Calculated properties

1. Cu2LuLaO2Se2 (No. 99), (100) plane strained biaxially by +2%: r2SCAN+D4 energy relative to the unstrained cell 7.039 meV/atom, mean in-plane stress, positive in tension 3.281 GPa
2. AlTlPAs (No. 115): r2SCAN+D3(BJ) formation energy -0.2 eV per atom
3. Co2Al2Si (P-3m1), -1% uniaxial strain along [0001]: r2SCAN+rVV10 density of states within about 0.2 eV of the Fermi level 0.584 states/eV per atom, energy relative to the unstrained cell 1.211 meV/atom, uniaxial stress, positive in tension -3.059 GPa
4. Sn2Pb2SSe3 (No. 25), +1.5% [010] uniaxial strain, lateral dimensions fixed: WC energy relative to the unstrained cell 2.550 meV/atom, uniaxial stress, positive in tension 1.954 GPa
5. PdLiIn2 (Fm-3m): MACE-MPA-0 (machine-learned potential) lowest optical phonon at the zone centre (negative if imaginary) 101.9 cm⁻¹
6. CuFeI4 (I-4): B1WC (remark: not the ground state) largest spin moment on one atom 3.715 μB
7. SnSi3 (No. 164), under 6 GPa pressure: HSE06 hybrid DFT theoretical band gap 0.3 eV
8. ZnSnSrSb2 (No. 36): r2SCAN meta-GGA (remark: doubtful: it relaxed to a cell whose proportions differ from the given one's by over 8%) volume 30 Å³ per atom
9. In4TeSe2S (No. 8), (100) plane strained biaxially by -3%: r2SCAN+D3(BJ) longest distance from Se to its first shell of neighbours 2.640 Å, strain normal to the (100) plane 2.244 %
10. ZnRu2W (No. 123): WC volume 14 Å³ per atom
11. TaHf3C2N2 (No. 65): r2SCAN meta-GGA formation energy -1.4 eV per atom
12. HgCd2MgTe4 (No. 6): r2SCAN meta-GGA hole mass (harmonic mean over directions) 0.205 m_e
13. LaH2I (R-3m), +3% shear strain between [11-20] and [1-100]: r2SCAN+D3(BJ) theoretical band gap 2.6 eV
14. hafnium germanate (HfGeO4) (No. 18): DD-RSH-CAM theoretical smallest direct gap 6.286 eV
15. SnCdAgNaO4 (No. 82): DFT (PBEsol) bulk modulus 77 GPa
16. magnesium metasilicate post-perovskite (No. 63), [010] axis strained uniaxially by -1%: SCAN+rVV10 theoretical band gap 6.1 eV [lab value: unstrained MgSiO3 (enstatite, Pbca): band gap 8.8 eV (300 K, normal-incidence specular reflectance)]
17. paraelectric barium monoaluminate, [1-100] axis strained uniaxially by +1.5%: HSE06 hybrid DFT theoretical smallest direct gap 5.715 eV, energy relative to the unstrained cell 1.180 meV/atom, uniaxial stress, positive in tension 1.684 GPa [lab value: unstrained BaAl2O4 (P63): band gap 5.8 eV (approximate)]
18. In2S2Se (No. 44): DFT (PBEsol) volume 27 Å³ per atom
19. MgRa2SeO6 (No. 225): HSE06 hybrid DFT formation energy -1.9 eV per atom
20. Pb4S3Se3Te2 (No. 156): r2SCAN+rVV10 density of states within about 0.4 eV of the Fermi level 0.477 states/eV per atom
21. AlGa2AsSb2 (No. 119): DFT (PBEsol) formation energy 0.0 eV per atom
22. V3Ta2TiN6 (No. 156): DFT (PBEsol) (remark: doubtful) resistivity at 300 K 37 μΩ cm
23. RhZnTlI6 (No. 149): DFT (PBEsol) mean electron effective mass 0.64 electron masses
24. M'-yttrium tantalate, (100) plane strained biaxially by -1%: r2SCAN meta-GGA lattice constant a 5.148 Å, lattice constant b 5.405 Å, lattice constant c 5.252 Å, density 7.634 g/cm³, mean distance to the nearest neighbour 1.971 Å, shortest distance from Y to its first shell of neighbours 2.281 Å [lab value: YTaO4 (M' monoclinic, P2/c): density 7.55 g/cm³ (lightly doped phosphor); YTaO4 (P2/c): a = 5.109, c = 5.296 Å (powder, synchrotron X-ray diffraction, on the paper's own axes)]